Simulation summary

PET-OMat-S (machine-learned potential) run on MgCdHgSe3 (P3m1) (remark: without LO-TO splitting) finished: ω_max(Γ) = 272 cm-1
SevenNet-0+D3(BJ) (machine-learned potential) run on HgZn5S4Se2 (Cm), +0.5% biaxial strain in the (001) plane finished: volume per atom = 22 A^3/atom
r²SCAN run on Hf₂Zr₂C₃N (R3m, rhombohedral), -0.75% [0001] uniaxial strain finished: D(E) averaged from about 0.2 eV below to about 0.2 eV above E_F = 0.144 states/eV per atom
vdW-DF-C09 run on AlN (F-43m), -2% biaxial strain in the (111) plane finished: lowest q = 0 optical phonon frequency ν_opt (minus sign if imaginary) = 677.3 cm-1
PBEsol run on TaNb₂WRu₂ (P4mm, tetragonal), (110) in-plane biaxial strain of +0.75% finished: volume per atom = 16 A^3/atom
PBE+D3(BJ) run on Ga₂SeS (R3m, rhombohedral) finished: E_f = -0.6 eV atom⁻¹
LDA run on boron nitride (Fmm2, orthorhombic), -1% [010] uniaxial strain finished: computed smallest valence-to-conduction band gap at the same k-point = 4.413 eV [experiment: BN (hexagonal layered, P63/mmc): smallest direct gap 6.36 eV (film, 300 K, photocurrent excitation spectroscopy)]
SCAN run on ScGa₂AlN₄ (P4̄2m, tetragonal) finished: electron effective mass m* = 0.27 m0